Computed values

| crystal | symmetry | case | theory | remark | result | experiment |
|---|---|---|---|---|---|---|
| Cs4HCl2Br | P2/m | - | HSE06 hybrid DFT | - | computed smallest direct gap 4.392 eV | - |
| BeO | P6_3/m | - | GW (G₀W₀@HSE06) | - | computed smallest direct gap 9.553 eV | BeO (P63mc): band gap 10.5 eV |
| CaCdNH | P6_3mc | - | GW (G₀W₀@HSE06) | - | computed smallest direct gap 2.466 eV | - |
| SiSe2 | Ibam | 4 GPa | HSE06+D3 | - | computed smallest direct gap 2.710 eV | - |
| CdZn2STe2 | I-4m2 | +1.5% [001] uniaxial strain | GLLB-SC | - | computed smallest direct gap 1.428 eV | - |
| MgTiN2 | R-3m | - | r2SCANh | - | computed smallest direct gap 2.419 eV | - |
| Sn4SSe3 | R-3m | -3.6% [1-100] uniaxial strain | LC-ωPBE+SOC | doubtful: the cells may be in different spin or electronic states, so their differences needn't come from the stated change | computed smallest direct gap 0.426 eV; energy relative to the unstrained cell 12.11 meV/atom; uniaxial stress, positive in tension -2.410 GPa | unstrained Sn4SSe3 (alloy, Pnma): band gap 0.99 eV (77 K) |
| InGeSbS | P3m1 | - | CAM-B3LYP | - | computed smallest direct gap 3.118 eV | - |